crystal  symmetry  system  observed  functional  remark  result
SbBN2  No. 164  neutral V_Sb center, 32-atom cell  -  PBE0  doubtful: the moment doesn't fit the electron count, so bands are partly filled on this k-mesh  computed HOMO-LUMO gap 0.000 eV; cell spin magnetic moment 2.5 Bohr magnetons; maximum atom-resolved spin moment 0.637 Bohr magnetons
cubic PbBaO3  No. 221  -  -  PBEsol  -  shear modulus (VRH average) 66.17 GPa; aggregate Young's modulus Y (VRH) 165.9 GPa; c11 226.4 GPa; c12 55.23 GPa; c44 55.68 GPa
TiZrTe4  No. 10  substitutional vanadium impurity at the Ti site, 1 in 4  -  PBE+D3(BJ)  -  substitution energy E_sub 1.33 eV
ZrHfN2  No. 187  neutral V_Zr center, 36-atom cell, from the pure elements  -  PBE  -  E_form 3.70 eV
TaZrHf2Si8  No. 21  -  -  SevenNet-l3i5 (machine-learned potential)  -  shear modulus (VRH average) 74.30 GPa; aggregate Young's modulus Y (VRH) 189.5 GPa; highest Gamma-point phonon wavenumber of the calculated cell 371.1 cm-1; enthalpy of mixing ΔH_mix from the F222 end members HfZrSi4 and HfTaSi4 -7.887 meV atom⁻¹
fct PtCo  -  (110) facet, 7.6 Å film  -  r2SCAN  -  work function φ 5.03 eV
Al2YSi2  No. 164  (11-20) facet, 4.2 Å film  -  SevenNet-0 (machine-learned potential)  -  surface energy σ 0.96 J/m2
CdCl2-type CoCl2  -  -  optical gap 3.35 eV (single crystal, charge-transfer absorption edge)  HSE06  doubtful: the differences between the cells may be largely numerical noise or rounding  computed energy gap 3.95 eV
monoclinic LaTaO4  P21/c  -  -  HSE06@PBE  -  computed widest DOS gap near the Fermi level E_F 5.378 eV; computed HOMO-LUMO gap 5.378 eV
Ba3P4  Fdd2  (010) surface, 9.2 Å film  -  HSE06@PBE  -  EA 1.87 eV
SnSi5  No. 44  -  -  PBEsol  -  computed energy gap 0.22 eV
Al3Co6TaNi2  No. 25  -  -  MACE-MPA-0 (machine-learned potential)  -  compression modulus 179 GPa
CdMg3  No. 221  (111) facet, 10.0 Å film  -  r2SCAN  doubtful: it includes the strain energy of another functional's geometry  surface energy σ 0.55 J/m2
ZnCd3Se3Te  No. 156  Sb_Te center, 1 in 4  -  MACE-MPA-0 (machine-learned potential)  -  substitution energy E_sub 1.29 eV
diamond cubic Si  Fd-3m  -  a = 5.431 Å (α, cF8, 298 K), density 2.3 g/cm³ (298 K, rounded value)  PBEsol  -  unit-cell edge length a 5.434 Å; ρ 2.325 g/cm³; mean distance to the closest neighbouring atom 2.353 Å; closest contact distance among atoms other than hydrogen 2.353 Å
tetragonal gamma-AlLiO2  -  neutral V_Al center, 32-atom cell  -  PBEsol  -  cell spin magnetic moment 3 Bohr magnetons; maximum atom-resolved spin moment 0.512 Bohr magnetons
PtNiGe2  Pmn21  (100) surface, 7.2 Å film  -  rev-vdW-DF2  doubtful: it includes the strain energy of another functional's geometry  surface energy σ 1.50 J/m2
rutile HfO2  -  (001) facet, 4.8 Å film  -  HSE06@PBE  -  IP 5.96 eV
GaInTe2  -  Cd_Ga center in a sheet, 1 in 9  -  PBEsol+D3  doubtful: it includes the strain energy of another functional's geometry  substitution energy E_sub 0.86 eV
NiSi2  No. 225  (111) facet, 12.6 Å film  -  PBE  -  surface energy σ 0.98 J/m2
Laves phase RbBi2  -  K substituting for Rb, 1 in 8  -  r2SCAN  -  substitution energy E_sub 0.04 eV
SiC  No. 51  (100) facet, 9.0 Å film  SiC (4H, P63mc): electron affinity 3.7 eV (approximate)  r²SCAN+rVV10  -  EA 4.15 eV
TiSi2C3  No. 156  Hf_Ti center (site 1 of 2), 1 in 8  -  PBE  doubtful: it includes the strain energy of another functional's geometry  substitution energy E_sub 0.40 eV
SnCu2Ag  No. 25  Zn_Sn center (site 2 of 2), 12.5% Zn  -  PBEsol  -  DOS within ~0.4 eV of E_F 0.274 states/eV per atom